Computed values

Task: estimate the PBEsol+DMFT result for MnPb4 (Fmmm) (in the unit cell of MnSn4).
Answer: maximum long-time d-shell magnetic moment in the paramagnetic phase 2.770 Bohr magnetons and largest instantaneous d-shell moment m_inst 3.061 Bohr magnetons

Q: What does LDA give for GaAl5P4As2 (Cm)?
A: The mh* (harmonic average over directions) is 0.342 mₑ.

Q: What does HSE give for Cd5HgS3TeSe2 (Cm) (-1.6% biaxial strain in the (001) plane)?
A: The calculated smallest direct gap is 1.032 eV, the ΔE vs. the undeformed cell is 3.441 meV atom⁻¹ and the half-trace of the in-plane stress tensor (compression negative) is -1.119 GPa.

Task: estimate the HISS result for Tl3Bi3Te5Se (Cm).
Answer: V/N 34.7 A^3/atom

Task: estimate the GGA-PBEsol result for Sr2Zn2As3 (C2/m) (-1.2% biaxial strain in the (001) plane).
Answer: ΔE vs. the undeformed cell 2.661 meV atom⁻¹ and half-trace of the in-plane stress tensor (compression negative) -1.382 GPa

Task: estimate the GGA-PBEsol result for WAu4 (I4/m).
Answer: V/N 16.8 A^3/atom

Task: estimate the GGA-PBEsol result for SrScFe4Ge4 (C2/m).
Answer: magnetic moment 0.44 μB per atom

Task: estimate the HSE result for B2 TiRu.
Answer: V/N 14.3 A^3/atom
In experiments on it, the volume is 14.47 Å³/atom (diffraction).

Task: estimate the r²SCAN+rVV10 result for 2H-molybdenum(IV) telluride (under +1.5% shear between [11-20] and [0001]).
Answer: ΔE vs. the undeformed cell 0.329 meV atom⁻¹ and shear stress 0.271 GPa

Task: estimate the GGA-PBEsol result for LaCo2SiN (Cmcm) (in the unit cell of LaMn2SiN).
Answer: reflectance (589 nm) 52.53 %, index of refraction n for 589 nm light 2.790, absorption index k at 589 nm 3.024, index of refraction n for 193 nm light 1.799 and absorption index k at 193 nm 1.717

Q: What does MVS give for CaRu2BGe2 (P4/mmm)?
A: The DOS near EF (about ±0.2 eV) is 0.318 states/eV per atom.

Task: estimate the HSE result for PtNi7 (P-6m2) (remark: doubtful: it includes the strain energy of another functional's geometry).
Answer: formation energy from the elements -0.10 eV atom⁻¹

Task: estimate the HSE result for In2AlN2As (Cm).
Answer: DOS near EF (about ±0.2 eV) 0.071 states/eV per atom

Q: What does GGA-PBEsol give for ZrNi2Cd3 (P6/mmm)?
A: The V/N is 17.3 A^3/atom.

Task: estimate the r²SCAN result for Mo2WPd3AlGe2 (Pm).
Answer: average distance from the Pd site to its first coordination shell 2.730 angstrom

Q: What does r²SCAN+rVV10 give for C4H12I4N2 (P-1)?
A: The V/N is 14.1 A^3/atom.
Experimentally, it has a volume of 14.74 Å³/atom (295 K, diffraction).